Simulation summary

When the Al2MnSi(21-30) surface [P6_3/mmc] is calculated with r2SCAN, the WF is 4.44 eV.
When As2Te2Se [R-3m] is calculated with diffusion Monte Carlo on cohesion (with LDA's fixed nodes), the E_coh (DMC) is 2.61 eV per atom.
We ran HSE06 on Pt2Nd2O7 [Fd-3m] (remark: 4f levels left out) and found that its calculated bandgap energy is 2.67 eV.
When Mg3Se2S [Cc] is calculated with r2SCAN+rVV10, the enthalpy of formation is -1.51 eV per atom.
When the Al2CoMn(100) surface [I4/mmm] is calculated with r2SCAN, the WF is 4.78 eV.
When MnMg2F6 [P-31m] is calculated with r2SCAN+U (remark: the magnetic order is undecided), the magnetization M is 0.00 μB per atom.
When CsK2CoO2 [I4/mmm] is calculated with r2SCAN, the maximum local moment m_max is 1.69 μ_B, the spontaneous magnetization is 0.00 T and the ferromagnetic stabilization energy relative to the lowest competing magnetic order is -4 meV per magnetic atom.
Experimentally, GaMnCo2 (Fm-3m) has an ordered moment of 3 μB (L21, for Mn) and a saturation moment per atom of 1.012 μB (L21 full Heusler (Cu2MnAl type), magnetometry). We ran r2SCAN on Heusler GaMnCo2 and found that its maximum local moment m_max is 2.95 μ_B, its spontaneous magnetization is 1.12 T, its absolute value of the spin polarization at E_F is 20 % and its ferromagnetic stabilization energy relative to the lowest competing magnetic order is 26 meV per magnetic atom.
We ran r2SCAN on CdAg2GeTe4 [I-4] and found that its enthalpy of formation is -0.21 eV per atom.
When cubic perovskite VBaO3 is calculated with r2SCAN, the calculated bandgap energy is 0.00 eV.
We ran r2SCAN on D024 TiPd3 [P63/mmc] and found that its magnetization M is 0.00 μB per atom.
We ran evGW0 on H2S5 [C2/c] and found that its calculated bandgap energy is 4.81 eV.
We ran r2SCAN on the (21-30) surface of ZrNbGa [P63/mmc] and found that its WF is 4.08 eV.
We ran derived from G0W0 from HSE06 on YSb3Te6 [P2_1/m] and found that its E_g(G0W0) − E_g(HSE06) is 0.16 eV.
When the orthorhombic BaSi2(210) surface [Pnma] is calculated with r2SCAN, the surface energy σ is 0.48 J m⁻².
We ran r2SCAN on CoNi5S8 [F-43m] and found that its magnetization M is 0.04 μB per atom.
We ran r2SCAN+rVV10 on the InKTe2(110) surface [I4/mcm] and found that its surface energy σ is 0.31 J m⁻².
We ran r2SCAN on alpha-Sn2P2O7 and found that its shear modulus is 24 GPa and its E-modulus is 55 GPa.
As measured, NaCl (Fm-3m) has a surface energy of 0.3 J/m² (in air, splitting). When the rock-salt NaCl(110) surface is calculated with r2SCAN, the surface energy σ is 0.32 J m⁻².
When alpha-PbO2-type MgF2 is calculated with AFQMC on cohesion (against r2SCAN), the auxiliary-field quantum Monte Carlo correction to the cohesive energy is -0.03 eV per atom.
When Mg4PdPt [I422] is calculated with r2SCAN (remark: the crystal is unstable), the ΔE for loss of Mg(s) is 0.16 eV per Mg atom.
We ran HSE06 on InBi3S6 [P2_1/m] and found that its calculated smallest direct gap is 1.86 eV and its calculated band gap in the presence of spin-orbit coupling is 1.36 eV.
When PbNiZr [F-43m] is calculated with HSE06, the calculated smallest direct gap is 1.24 eV.
When Sn2Ni [Fm-3m] is calculated with r2SCAN, the shear modulus is 38 GPa and the E-modulus is 101 GPa.